Computed values

Formula & Symmetry & System & Functional & Remark & Result & expt. \\
\hline
Mn2Si & Pnma & - & DFT (r2SCAN) & - & maximum local moment m$_{max}$ 3.03 μB; μ_0M_s 1.72 T; magnitude of the spin polarisation of the Fermi-level density of states 35 %; magnetic energy difference ΔE = E$_{other}$ − E$_{FM}$ (lowest-energy other order) 11 meV per magnetic atom & - \\
tetragonal RhNb$_8$ & I4/mmm, no. 139 & - & DFT (r2SCAN) & - & formation energy -0.16 eV per atom & - \\
rhombohedral Cu$_3$CaSe$_3$ (0001) & R-3, no. 148 & - & DFT (r2SCAN) & - & surface energy γ 0.36 J m-2 & - \\
La2IrGa & P21/m & (10-1) surface & r2SCAN+rVV10 & - & work function 2.55 eV & - \\
rhombohedral RbTaO$_3$ (rubidium tantalate) & R3m, no. 160 & - & DFT (r2SCAN) & - & calculated lowest direct bandgap 3.45 eV & - \\
simple cubic barium bismuthate (221) & - & - & r2SCAN+rVV10 & - & surface energy γ 0.73 J m-2 & - \\
2H-NbS2 & P63/mmc & - & hybrid DFT (HSE06) & - & calculated bandgap energy 0.53 eV & band gap 0 eV (a metal, no gap) \\
tetragonal ordered AgCd$_{0.5}$Zn$_{0.5}$ & P4/mmm, no. 123 & - & r2SCAN+rVV10 & - & volumetric mass density 9.75 g/cm^3; formation energy with respect to competing phases 8 meV atom⁻¹; cohesive energy per atom 2.40 eV per atom; total density of states (TDOS) at E$_F$ 0.24 per eV per atom & - \\
hexagonal Mo$_3$Zn$_2$O$_8$ & P6$_3$mc, no. 186 & $\mathrm{V_{Mo}}^{×}$ & DFT (r2SCAN) & - & change in net magnetic moment per vacancy 0.00 μB & - \\
Ti3Sn7O20 & Cmmm & - & G0W0 from r2SCAN, before the exciton & - & calculated QP gap E$_g$ (G₀W₀, no e–h interaction) 4.13 eV & - \\
tetragonal RhTiMg & P4/nmm, no. 129 & $\mathrm{V_{Rh}}^{×}$ & DFT (r2SCAN) & - & change in net magnetic moment per vacancy 0.00 μB & - \\
LiCa8Mn15Sb16 & Cm & - & r2SCAN+rVV10 & - & shear modulus G 25 GPa; E 63 GPa & - \\
SrNdCoO4 & I4mm & - & DFT (r2SCAN) & - & formation energy -2.69 eV per atom & - \\
Nb2S3 & P21/m & - & DFT (r2SCAN) & - & V/N 18.2 Å³/atom & - \\
monoclinic GaSb$_{15}$Br$_{48}$ (010) & Cm, no. 8 & - & r2SCAN+rVV10 & - & surface energy γ 0.20 J m-2 & - \\
tetragonal AgHoTe$_2$ (102) & P-42$_1$m, no. 113 & - & r2SCAN+rVV10 & - & surface energy γ 0.60 J m-2 & - \\
monoclinic FeVO$_4$ (iron vanadate) & C2/m, no. 12 & - & r2SCAN+U & - & formation energy -2.06 eV per atom & FeVO4 (P-1): formation enthalpy -277.72 kcal/mol (298 K) \\
cubic ordered ZnSe$_{0.25}$S$_{0.75}$ (210) & P-43m, no. 215 & - & r2SCAN+rVV10 & - & surface energy γ 1.02 J m-2 & - \\
monoclinic Sc$_3$SbS & C2/c, no. 15 & - & DFT (r2SCAN) & - & V/N 21.9 Å³/atom & - \\
tetragonal InCs$_2$Cl$_5$ & P4/mmm, no. 123 & - & r2SCAN+rVV10 & - & shear modulus G 8 GPa; E 20 GPa & - \\
monoclinic CaB$_2$O$_4$ (calcium metaborate) & P2$_1$/c, no. 14 & - & DFT (r2SCAN) & - & shear modulus G 107 GPa; E 265 GPa & - \\
Ca16Al24Cr3NbO64 & I-4 & - & DFT (r2SCAN) & - & volumetric mass density 2.65 g/cm^3; formation energy with respect to competing phases 46 meV atom⁻¹; cohesive energy per atom 6.08 eV per atom; total density of states (TDOS) at E$_F$ 0.19 per eV per atom & - \\
GaAlS3 & Pnma & - & hybrid DFT (HSE06) & - & magnetic moment per atom 0.00 Bohr magnetons per atom & - \\
TmFe3Si2 & P6/mmm & - & DFT (r2SCAN) & 4f moments left out & magnetic moment per atom 0.00 Bohr magnetons per atom & - \\
Y4Ge2N & I4/mmm & - & DFT (r2SCAN) & - & elongation of the crystal's equilibrium form 1; flatness of the minimum-surface-energy crystal shape 1.081; surface area fraction of the dominant form on the equilibrium crystal shape 28 %; Wulff-shape surface energy Σγ_hkl A$_{hkl}$/ΣA_hkl 1.02 J m-2; formation energy of a 5-nanometer particle -0.967 eV per atom; ECS sphericity 0.94 & - \\
alpha-Zr$_5$Si$_4$ & - & $\mathrm{O_{i}}$ & DFT-PBEsol & - & binding energy (BE) of one additional O atom 3.43 eV; volume occupied by a single inserted O atom 7.1 Å3; change in total magnetic moment of the cell on adding one O atom 0.00 μB & - \\
orthorhombic Mn$_2$Sr$_2$O$_5$ & Pbam, no. 55 & - & r2SCAN+U & - & maximum local moment m$_{max}$ 3.19 μB; μ_0M_s 0.00 T; magnetic energy difference ΔE = E$_{other}$ − E$_{FM}$ (lowest-energy other order) -44 meV per magnetic atom & ordered moment 3.44 μB (for Mn, 20 K, neutron powder diffraction) \\
CuCd2AlS4 & I-4 & - & DFT (r2SCAN) & - & hydrogenic donor ionization energy E$_D$ 35.5 meV; donor Bohr radius 22.6 Å; static relative permittivity ε$_r$ screening a point charge 8.9 & - \\
tetragonal Tc$_2$Ge (110) & I4/mmm, no. 139 & - & DFT (r2SCAN) & - & work function 4.44 eV & - \\
monoclinic CaAl$_2$O$_4$ (monocalcium aluminate) & P2$_1$, no. 4 & - & r2SCAN, harmonic & - & lowest zone-centre optical mode frequency calculated with r2SCAN (negative if imaginary) 90 1/cm; r2SCAN frequency of the highest-lying Γ phonon before the LO-TO correction 895 1/cm; r2SCAN frequency of the softest cell-doubling mode (imaginary shown as negative) 53 1/cm; r²SCAN minimum phonon frequency (negative if imaginary, otherwise set to 0) 0 1/cm; highest lattice vibrational frequency from the r2SCAN meta-GGA 941 1/cm; avg. phonon freq. (DFT, r2SCAN) 441 1/cm & - \\
TiNb4Mo3 & Pmmm & dilute Cu solute & DFT (r2SCAN) & - & copper heat of solution 0.44 eV; Cu solution enthalpy at saturation 0.79 eV; Cu solute misfit volume ΔV -4.4 Å3; solution enthalpy difference (at saturation minus from the element) 0.35 eV & - \\
Nb2Te2Se & C2/m & (100) surface & r2SCAN+rVV10 & - & surface energy γ 0.30 J m-2 & - \\